Calculated properties

GaAlN2 [P4/mmm], -2.4% biaxial strain in the (001) plane by PBEsol on HSE06 bands + SOC → isotropic average of the electron mobility at T = 300 K 664.0 cm²/Vs, average electron mobility in the strained plane at 300 K 640.4 cm²/Vs, μ_n (300 K, normal to strain plane) 711.3 cm²/Vs [measured: Al0.5Ga0.5N (alloy, P63mc): electron mobility 74 cm²/(V s) (film, 4.4e+18 carriers per cm³, n-type, Si-In co-doped)]
HfSiC2 [R3m], on the lattice of TiSiC2 by LDA (remark: doubtful) → effective mass of electrons 0.45 m0
NbSiC2 [P3m1] by PBEsol → second-order elastic constant C44 28.72 GPa, Poisson's ratio from the Hill-averaged bulk and shear moduli 0.353, longitudinal acoustic velocity (polycrystalline average) 7.699 km s⁻¹, isotropic aggregate V_S 3.671 km s⁻¹, Debye temperature from elastic constants 534.8 K
rock-salt CaO [Fm-3m] by PBEsol → ρ_calc 3.419 g cm⁻³, mean nearest-neighbour distance 2.388 Å, a 4.776 Å, ⟨d⟩ from the O site to its 6 NNs 2.388 Å [measured: density 3.345 g/cm³ (lime, periclase group), a = 4.81 Å (cubic, powder, 298 K, X-ray diffraction)]
TlScSe2 [I4/mcm] by PET-OMAD-S (machine-learned potential) → lowest zone-center optical phonon frequency (negative if imaginary) 14.14 cm^-1
IrRh [P4/mmm] by PET-OMAD-S (machine-learned potential) → compression modulus 334 GPa
NaAs3 [R-3m] by LDA → volume per atom 31.4 Å3/atom
GaAlP2 [P-4m2] by PBEsol → second-order elastic constant C33 130.7 GPa, second-order elastic constant C44 62.79 GPa, Poisson's ratio from the Hill-averaged bulk and shear moduli 0.260, H_V (empirical estimate) 7.409 GPa, longitudinal acoustic velocity (polycrystalline average) 6.824 km s⁻¹, isotropic aggregate V_S 3.889 km s⁻¹
rock-salt AgBr [Fm-3m] by PBEsol → a 5.673 Å, ρ_calc 6.832 g cm⁻³, mean nearest-neighbour distance 2.836 Å, average nearest-neighbor distance around Ag (CN = 6) 2.836 Å [measured: a = 5.775 Å, density 6.5 g/cm³ (298 K)]
NaSbF6 [Fm-3m], +1.5% uniaxial strain along [111] by PBEsol → effective mass of electrons 0.87 m0
rock-salt ZnO [Fm-3m] by WC → theoretical VBM–CBM gap 0.88 eV [measured: ZnO (P63mc): band gap 3.44 eV]
vacancy-ordered double perovskite Cs2SnCl6 [Fm-3m], -1% biaxial strain in the (001) plane by PBEsol → effective mass of electrons 0.54 m0
ThCr2Si2-type SrCo2Si2, on the lattice of LaCo2Si2 by LDA → theoretical VBM–CBM gap 0.00 eV
3C-SiC, at 2 GPa by PBEsol → compression modulus 230 GPa [measured: SiC (3C, F-43m) at ambient pressure: bulk modulus 227 GPa (Raman)]
zinc-blende InP [F-43m], at 6 GPa by PBEsol (remark: without LO-TO splitting) → ω_max(Γ) 325 cm^-1 [measured: InP (zinc blende, F-43m) at ambient pressure: highest zone-centre phonon 305 cm⁻¹ (single crystal, 300 K, Raman scattering)]
Ag [Fm-3m], at 9 GPa by PBE → density of states within about 0.2 eV of the Fermi energy 0.260 states/eV per atom, average Fermi velocity 14.26 10⁵ m/s, G_VRH 39.84 GPa, VRH-averaged elastic modulus E 109.2 GPa, second-order elastic constant C11 168.0 GPa, second-order elastic constant C12 127.1 GPa [measured: Ag (Fm-3m) at ambient pressure: C11 124 GPa (single crystal, 300 K); Ag (fcc, Fm-3m) at ambient pressure: shear modulus 29 GPa, Young's modulus 80 GPa, C12 90 GPa (single crystal)]
GaScAl2N4 [R-3m] by PBEsol → lowest zone-center optical phonon frequency (negative if imaginary) 126.8 cm^-1, average high-frequency dielectric constant 7.400, polarization-averaged long-wavelength refractive index 2.720, birefringence (n_e − n_o) -0.050
Cu3Ga2 [R-3m] by MACE-MPA-0 (machine-learned potential) → volume per atom 13.6 Å3/atom
NiCuAl2 [P-6m2] by r2SCAN → density of states within about 0.2 eV of the Fermi energy 0.368 states/eV per atom
TiRhAl2 [P3m1], on the lattice of TiAgAl2 by PBEsol → mean nearest-neighbour distance 2.702 Å, ⟨d⟩ from the Rh site to its 12 NNs 2.763 Å
C16 Al2Cu, at 6 GPa by PET-OMAD-S (machine-learned potential) (remark: without LO-TO splitting) → ω_max(Γ) 356 cm^-1
AuIn2 [Fm-3m], -2% uniaxial strain along [110] by PET-MAD-S 1.6 (machine-learned potential) → volume per atom 23.6 Å3/atom [measured: unstrained AuIn2 (Fm-3m): volume 22.91 Å³/atom (diffraction)]
rock-salt MgO, +3.38% shear strain between [001] and [110] by PET-MAD-S 1.6 (machine-learned potential) → total energy per atom referenced to zero strain 5.226 meV atom⁻¹, shear stress component 5.332 GPa
Sc3AlN4 [I4/mmm], +0.5% biaxial strain in the (001) plane by PBEsol → out-of-plane strain normal to (001) -0.288 %
SnSi3 [P3m1] by RPBE → volume per atom 24.5 Å3/atom
MgPt [P-6m2] by LDA → density of states within about 0.2 eV of the Fermi energy 0.460 states/eV per atom, average Fermi velocity 8.051 10⁵ m/s
InAlPAs [P3m1] by GLLB-SC → theoretical VBM–CBM gap 2.24 eV
rock-salt NaCl [Fm-3m], at 4 GPa by PET-OMAD-S (machine-learned potential) → volume per atom 19.6 Å3/atom [measured: NaCl (Fm-3m) at ambient pressure: volume 21.99 Å³/atom (293 K, diffraction)]
MoC2 [P6/mmm], on the lattice of MoB2 by r2SCAN → basal-plane ρλ 3.283 10⁻¹⁶ Ω m², ρ_0λ along c 3.905 10⁻¹⁶ Ω m²
rock-salt PbTe [Fm-3m], +0.5% biaxial strain in the (001) plane by GFN1-xTB (tight binding) → total energy per atom referenced to zero strain 1.464 meV atom⁻¹, ⟨σ_∥⟩ (tension positive) 1.491 GPa
rock-salt BaTe [Fm-3m], +0.75% uniaxial strain along [001] by PBEsol (remark: without LO-TO splitting) → ω_max(Γ) 96 cm^-1
rhombohedral KNbO3 by PET-MAD-S 1.6+D3(BJ) (machine-learned potential) → average lattice thermal conductivity at 300 K 8.860 W/m·K, lattice contribution to the thermal conductivity normal to the c axis at 300 K 8.831 W/m·K, phonon thermal conductivity along the c-axis at 300 K 8.919 W/m·K, direction-averaged lattice contribution to the thermal conductivity at 300 K with every element isotopically pure 8.921 W/m·K [measured: KNbO3 (orthorhombic, Amm2): thermal conductivity 4 W/(m K)]